First-principles data

formula & symmetry & method & volume [A^3/atom] & measured \\
\hline
sodium chromate & Cmcm & LDA+U & 12.8 & volume 13.84 Å³/atom (diffraction) \\